DFT-r2SCAN run on ZrBe₄SrO₇ [P6₃mc], (101̄0) surface finished: γ_surf = 1.6 J/m²
DFT-r2SCAN run on C-type Sc₂O₃, temperature: 300 finished: largest eigenvalue of κ_lat (r2SCAN, phonon BTE, T = 300 K) = 14.16 W/m-K, mean κ_lat at 300 K with no phonon–isotope scattering (r2SCAN phonon BTE) = 14.19 W/m-K, four-phonon scattering fraction for heat-carrying modes at 300 K from the Boltzmann transport equation with r2SCAN = 2.0 %, cutoff MFP giving half of the total lattice thermal conductivity at 300 K by the BTE with the r2SCAN meta-GGA = 75.7 nm, lattice contribution to the thermal conductivity along a at 300 K (Boltzmann transport, r2SCAN functional) = 14.16 W/m-K, κL along b at 300 K (r2SCAN, phonon BTE) = 14.16 W/m-K [experimental value: thermal conductivity = 17 W/(m K) (polycrystal, 300 K)]
r2SCAN+rVV10 run on ZnCN₂ [P4₂/mmc], (110) surface finished: γ_surf = 0.6 J/m²
DFT-r2SCAN run on Zn₄CdRb₂As₄ [Cmcm], (001) surface finished: γ_surf = 0.5 J/m²
DFT-r2SCAN run on Ag₇Mg [Fm3̄m] finished: average volume per atom = 17 A^3/atom
DFT-r2SCAN run on NbTiO₄ [P2₁2₁2] finished: total magnetic moment per atom = 0.2 μB per atom
DFT-PBEsol run on Mo₃NaN₄ [R3m] finished: total magnetic moment per atom = 0.0 μB per atom
DFT-r2SCAN run on purple gold (Al₂Au) finished: Fermi velocity (RMS average) = 11.93 10⁵ m/s, Drude plasma frequency for E ∥ a = 7.77 eV, plasma frequency along the b axis = 7.77 eV, Drude plasma frequency for E ∥ c = 7.77 eV
DFT-r2SCAN run on Ta₄TiB₁₀ [C2/m] finished: theoretical density = 10.32 g/cc, energy relative to competing phases = 22 meV atom⁻¹, E_coh = 7.36 eV/atom, electronic density of states at the Fermi level N(EF) = 0.19 per eV per atom
phonons alone in r2SCAN, at 300 K run on Be₁₅Pd₂Li [P6̄m2], spin-orbit: if heavy finished: phonon-limited electrical resistivity at 300 K = 19.77 μΩ-cm, electron λ_mfp (300 K, r2SCAN, any SOC correction applied) = 13.6 nm
isotropic Eliashberg theory in r2SCAN run on In11S16 [P-4m2] finished: superconducting Tc within the isotropic approximation to Eliashberg theory = 1.1 K
DFT-r2SCAN run on Ru₄TaHfSc₂ [P4/mmm] finished: ρph(300 K) along the best-conducting direction (r2SCAN) = 4.30 μΩ-cm, ratio of the largest to the smallest principal resistivity calculated with r2SCAN = 1.03, electrical resistivity due to phonon scattering at 77 K, calculated with Ziman's formula and the r2SCAN functional = 0.61 μΩ-cm, r2SCAN phonon-limited TCR at 300 K = 0.369 % per K, Drude mean free time of electrons at 300 K from the r2SCAN functional = 45.5 fs, unscreened plasma frequency ωp from the r²SCAN functional = 4.98 eV
r2SCAN+rVV10 run on Nb₄TiSr₃O₁₅ [Pc] finished: enthalpy of formation = -3.2 eV/atom
DFT-PBEsol run on KZnGaAl2P4 [P3m1] finished: theoretical density = 3.06 g/cc, energy relative to competing phases = 45 meV atom⁻¹
DFT-r2SCAN run on Ga₃AuMg₃ [C2/m] finished: enthalpy of formation = -0.3 eV/atom
r2SCAN+rVV10 run on BiPtBa [P6̄m2] finished: average volume per atom = 31 A^3/atom